Compound  Symmetry  Case  Functional  Remark  Result  expt.
GeSi₂O₆  C222  -  PW91  doubtful  hole effective mass (harmonic mean over directions) 3.062 mₑ  -
cubic aluminium antimonide  -  fixed GaSb cell  revPBE+D3(BJ)  -  hole effective mass (harmonic mean over directions) 0.175 mₑ  unstrained AlSb (F-43m): hole mass 0.4 m_e
HfSnS3O  Cm  +1.2% uniaxial strain along [010]  r2SCAN  -  hole effective mass (harmonic mean over directions) 1.084 mₑ; elastic strain energy 1.232 meV atom⁻¹; stress along the uniaxial loading direction (positive for tension) 1.642 GPa  -
YScAlN₃ (yttrium scandium aluminum nitride)  Imm2  at p = 8 GPa  SCAN  -  hole effective mass (harmonic mean over directions) 0.433 mₑ  -
CsCl-type caesium auride  -  -  r2SCAN  -  hole effective mass (harmonic mean over directions) 0.209 mₑ  -
MgMn2Te3  P-3m1  -  RPBE  doubtful: the gap is so narrow that the bands may be inverted  hole effective mass (harmonic mean over directions) 0.279 mₑ  -
GaAlN₂ (gallium aluminum nitride)  Pmn2₁  (001) biaxial strain, ε_∥ = +1.6%, ε_⊥ = 0  LDA  -  hole effective mass (harmonic mean over directions) 0.551 mₑ  -
arsenopyrite iron arsenide sulfide  -  (100) biaxial strain, ε = -2%  PBEsol  doubtful: the k-points may have missed a band edge, or a crossing of bands  hole effective mass (harmonic mean over directions) 0.909 mₑ  -
LiBiSn₂O₆ (lithium bismuth tin oxide)  R3  at p = 8 GPa  PBEsol  -  hole effective mass (harmonic mean over directions) 1.547 mₑ  -
Ga2AsCl  Pmn21  -  WC  -  hole effective mass (harmonic mean over directions) 0.623 mₑ  -
InGa₅N₆ (indium gallium nitride)  Cm  under uniaxial strain of +3% in the [100] direction, other dimensions fixed  PBEsol  -  hole effective mass (harmonic mean over directions) 0.337 mₑ; elastic strain energy 10.07 meV atom⁻¹; stress along the uniaxial loading direction (positive for tension) 8.976 GPa  -
WMoTe₄ (tungsten molybdenum telluride)  P6̄m2  -  GLLB-SC  -  hole effective mass (harmonic mean over directions) 0.517 mₑ  -
matlockite-type BaFBr  P4/nmm  -  PW91  -  hole effective mass (harmonic mean over directions) 1.234 mₑ  -
TlAlPAs  R3m  -  SCAN  -  hole effective mass (harmonic mean over directions) 0.089 mₑ  -
TiGe3O8  Immm  -  LDA  -  hole effective mass (harmonic mean over directions) 1.415 mₑ  -
K₂TaNbO₆ (potassium tantalum niobium oxide)  P4/mmm  [001]–[100] shear strain: +5.4%  r²SCAN+D3(BJ)-ATM  doubtful  hole effective mass (harmonic mean over directions) 1.512 mₑ  -
β-SbO2  C2/c  -0.8% uniaxial strain along [001]  PBEsol+D3(BJ)  doubtful  hole effective mass (harmonic mean over directions) 1.023 mₑ  -
Ga₂AlN₃ (gallium aluminum nitride)  Cmc2₁  (001) biaxial strain, ε = -2.4%  GLLB-SC  -  hole effective mass (harmonic mean over directions) 0.664 mₑ  -
NbWReS6  -  sheet, +3.6% biaxial strain in its plane  GLLB-SC  -  hole effective mass (harmonic mean over directions) 1.764 mₑ  -
wurtzite GaN  P63mc  +3% biaxial strain in the (0001) plane  GLLB-SC  -  hole effective mass (harmonic mean over directions) 0.600 mₑ  unstrained GaN (P63mc): hole mass 0.6 m_e (300 K)
anatase TiO2  I41/amd  -1.6% biaxial strain in the (100) plane  r2SCAN  -  hole effective mass (harmonic mean over directions) 1.441 mₑ; elastic strain energy 6.545 meV atom⁻¹; average in-plane stress (σ_xx + σ_yy)/2 (tensile > 0) -5.637 GPa  unstrained TiO2 (anatase, I41/amd): hole mass 0.8 m_e (298 K)
InGaN2  P63mc  at 6 GPa  rSCAN  -  hole effective mass (harmonic mean over directions) 0.740 mₑ  -
Y₃In₂N₅ (yttrium indium nitride)  R3̄m  -  r2SCAN  -  hole effective mass (harmonic mean over directions) 0.613 mₑ  -
CuAlO2  Pna21  +3% biaxial strain in the (010) plane  WC  doubtful  hole effective mass (harmonic mean over directions) 8.751 mₑ  unstrained CuAlO2 (delafossite 3R, R-3m): hole mass 0.9 m_e (single crystal, in the basal plane, 300 K, ARPES)